Calculated properties

Formula; Space group; System; Method; Result; experimental value
tetragonal Zn₂PdO₃; P4̄m2, no. 115; -; r²SCAN; V/N 12.1 Å3/atom; -
tetragonal BaTl₂O; P4/nmm, no. 129; (110) surface; r²SCAN; work function φ 2.58 eV; -
tetragonal Nb₄MoGe₂P; I4/mcm, no. 140; -; r²SCAN; net magnetic moment μ 0.00 μB/atom; -
cubic Rb₄Au₃Cl; Im3̄m, no. 229; carriers: holes; PBEsol, with HSE06's band energies; "mobility of holes along the most favourable axis, computed using full matrix elements 100 cm² V⁻¹ s⁻¹; p-type weighted mobility μp(md*/m0)^(3/2) 10 cm² V⁻¹ s⁻¹; hole transport relaxation time τh 14 fs; thermopower magnitude at a hole density of 10¹⁸ cm⁻³ from the same model 300 μV K⁻¹; percentage of hole resistivity due to acoustic phonon scattering (rounded to the nearest 5%) 0.00 %; density of states effective mass m*d of holes from HSE06 bands 0.21 m_0"; -
Ge2SeS; R3m; temperature: 300; r²SCAN+rVV10; lattice thermal conductivity along the c axis at 300 K (BTE, r2SCAN) 1.20 W/m·K; -
cubic Hf₃Ni₃Sb₄; I4̄3d, no. 220; -; HSE; computed energy band gap 0.78 eV; -
tetragonal Li₄CdZnS₄; P4̄2m, no. 111; -; r²SCANh; formation energy from the elements -1.20 eV per atom; -
Cu2Ga2Se3S; C2; -; phonons at Γ and the response to a field (r²SCAN); "ε_static as supplied to AMSET 11.3; effective polar-optical-phonon (POP) energy 32 meV"; -
tetragonal Ba₂TaO₄; I4/mmm, no. 139; -; r²SCAN; "shear elastic modulus 57 GPa; modulus of elasticity in tension 149 GPa"; -
cubic Sr₃PbO₄; I4̄3m, no. 217; carriers: holes; HSE06 with spin-orbit coupling where it matters, at 300 K; m*_DOS,h (HSE06) 0.26 m_0; -
orthorhombic CuAl₃Sb₂Te₂; Pmc2₁, no. 26; -; r²SCAN; "density ρ 4.70 g/cc; formation energy with respect to competing phases 23 meV atom⁻¹; cohesive energy 3.37 eV per atom"; -
WZ indium phosphide; -; -; r²SCAN+rVV10; B0 70 GPa; InP (F-43m): bulk modulus = 72.9 GPa
V₂SnC MAX phase; P6₃/mmc, no. 194; compare: mixture; GGA-PBEsol; "PBEsol equilibrium volume 13.17 Å3/atom; E_f (PBEsol) -0.423 eV per atom; largest magnetic moment on any atom in GGA-PBEsol 0.00 Bohr magnetons"; -
trigonal sulfur (S); P3₂21, no. 154; -; HSE; computed energy band gap 2.85 eV; S (Fddd): band gap = 2.5 eV
HgSe4; P3121; -; r²SCAN+rVV10; formation energy from the elements -0.08 eV per atom; -
monoclinic Gd₂CuTiO₆; P2₁/m, no. 11; -; r²SCAN+U; net magnetic moment μ 0.00 μB/atom; -
monoclinic K₂CuCdSiAs₃; Pm, no. 6; gap: HSE06, wavelength: 589, thickness: 500; r²SCAN with spin-orbit coupling, by independent particles and with the shift to HSE06's gap; "polarization anisotropy of the absorption onset with spin-orbit coupling 1.64 eV; α at 589 nm with spin–orbit interaction 25.03 per μm; solar cell efficiency limit η_max at 500 nm absorber thickness including spin-orbit interaction 19.9 %; ε∞ (IPA+SOC) 8.62"; -
Mg2Sn(CN2)N2; P-3m1; -; r²SCAN; B0 148 GPa; -
monoclinic Li₃MoO₄; Pc, no. 7; -; r²SCAN+U; formation energy from the elements -2.20 eV per atom; -
orthorhombic Na₂CuVO₄; Pmn2₁, no. 31; (230) surface; r²SCAN; surface energy 0.40 J/m2; -
trigonal Al₂ZrTi₂Si₂O₁₃; P312, no. 149; -; r²SCAN; "density ρ 3.71 g/cc; cohesive energy 6.67 eV per atom"; -
CaSi2B2O8; P-3; -; r²SCAN; V/N 10.7 Å3/atom; CaSi2B2O8 (Pnma): volume = 10.45 Å³/atom (298 K, diffraction)
CuCd2GaS4; Cm; -; r²SCAN; electronic part of the relative permittivity at the r²SCAN level 7.37; -
chalcopyrite cadmium germanium arsenide; -; temperature: 300, grain: 50; Boltzmann equation in r²SCAN; "mean κ_lat at T = 300 K obtained by solving the phonon Boltzmann equation with r2SCAN force constants 7.33 W/m·K; r2SCAN BTE phonon thermal conductivity κph in the direction of poorest heat conduction at 300 K 7.27 W/m·K; κL,max/κL,min at 300 K (r2SCAN, BTE) 1.03; mean relative spectral width of the phonon modes at 300 K from Boltzmann transport theory at the r²SCAN level 1.30 %; relative coherence contribution to the lattice thermal conductivity at 300 K (BTE, r2SCAN) 1.63 %; direction-averaged κL (r2SCAN, 300 K, 50 nm grains) 2.3 W/m·K"; thermal conductivity = 4 W/(m K) (chalcopyrite)